Computed values

When Li2Au3 in P4/m is calculated with DFT-LDA, the shear modulus is 39 GPa and the E is 105 GPa.

We ran r2SCAN meta-GGA on Tm2InSi2(210) surface in P4/mbm and found that its surface energy γ is 1.02 J/m2.

We ran r2SCAN meta-GGA on spinel MgGa2O4 and found that its atomic volume is 10.4 A^3/atom.

When SrPd2Pt3 in P6/mmm is calculated with r2SCAN meta-GGA, the magnetic moment per atom is 0.00 μB/atom.

We ran HSE06+D3 on Sb2O3 in Pnma and found that its atomic volume is 16.6 A^3/atom. Experiment gives Sb2O3 (Fd-3m) a volume of 17.17 Å³/atom (diffraction).

When CaMg2Te3 in P63/mmc is calculated with derived from a search for surface states (r2SCAN+rVV10) (remark: may differ on a face or cut of like energy), the surface band gap as a percentage of the bulk gap at the semi-local level is 100 %.

We ran r2SCAN meta-GGA on Hf9Ti11Si12 in P-62m and found that its maximum magnetic moment on an individual atom is 0.22 μ_B, its saturation magnetization is 0.00 T and its absolute spin polarisation at the Fermi level is 3 %.

We ran HSE06 hybrid DFT on LiSiSe2 in P-1 and found that its calculated direct gap Eg^dir is 2.61 eV and its calculated band-gap energy (incl. SOC) is 2.55 eV.